{"compound": "trigonal CaZnO2", "space_group": "P3m1", "method": "BLYP", "remark": "without LO-TO splitting", "maximum zone-center phonon frequency (no LO-TO splitting) [1/cm]": 488}
{"compound": "wurtzite AlP", "space_group": "P63mc", "method": "PET-MAD-S 1.6+D3(BJ) (machine-learned potential)", "remark": "without LO-TO splitting", "maximum zone-center phonon frequency (no LO-TO splitting) [1/cm]": 444}
{"compound": "cubic boron monophosphide", "system": "-1.5% strain applied along the [111] axis", "method": "PBE", "remark": "without LO-TO splitting", "maximum zone-center phonon frequency (no LO-TO splitting) [1/cm]": 821, "lab value": "unstrained BP (zinc blende, F-43m): highest zone-centre phonon = 794 cm⁻¹ (300 K, Raman scattering)"}
{"compound": "spinel CdCr2S4", "space_group": "Fd-3m", "system": "+0.5% biaxial strain in the (001) plane", "method": "PET-OMat-S (machine-learned potential)", "remark": "without LO-TO splitting", "maximum zone-center phonon frequency (no LO-TO splitting) [1/cm]": 369, "lab value": "unstrained CdCr2S4 (cubic spinel, Fd-3m): highest zone-centre phonon = 396 cm⁻¹ (single crystal, Raman scattering)"}
{"compound": "2H-SiC", "space_group": "P63mc", "system": "-0.75% biaxial strain in the (0001) plane", "method": "PBE", "remark": "without LO-TO splitting", "maximum zone-center phonon frequency (no LO-TO splitting) [1/cm]": 831, "lab value": "unstrained SiC (3C (zinc blende), F-43m): highest zone-centre phonon = 797.5 cm⁻¹ (292 K, FTIR reflectance)"}
{"compound": "GeSi7", "space_group": "Pm", "system": "+3% shear strain between [010] and [100]", "method": "PET-OMat-S (machine-learned potential)", "remark": "without LO-TO splitting", "maximum zone-center phonon frequency (no LO-TO splitting) [1/cm]": 495}
{"compound": "rock-salt lanthanum monosulphide", "method": "PBE", "remark": "without LO-TO splitting", "maximum zone-center phonon frequency (no LO-TO splitting) [1/cm]": 253}
{"compound": "ScN", "space_group": "P63/mmc", "system": "at 10 GPa", "method": "PBEsol", "remark": "without LO-TO splitting", "maximum zone-center phonon frequency (no LO-TO splitting) [1/cm]": 553, "lab value": "ScN (Fm-3m): highest zone-centre phonon = 340.7 cm⁻¹ (film, spectroscopic ellipsometry)"}